DFT results

With Tersoff (force field), we obtain for ZnO a cell volume per atom of 11.8 Å^3/atom. Measurements on ZnO (P63mc) find a volume of 11.80 Å³/atom (diffraction).
With vdW-DF-C09, we obtain for rock-salt TiC (Fm-3m) an average DOS within approximately ±0.4 eV of the Fermi level of 0.160 states/eV per atom.